Simulation summary

Experimentally, unstrained TaIr3 (Pm-3m) has a volume of 14.70 Å³/atom (diffraction). Cu3Au-type TaIr3 (+0.75% (001) biaxial strain) was studied in vdW-DF-C09, where its mean atomic volume equals 14.9 Å³/atom.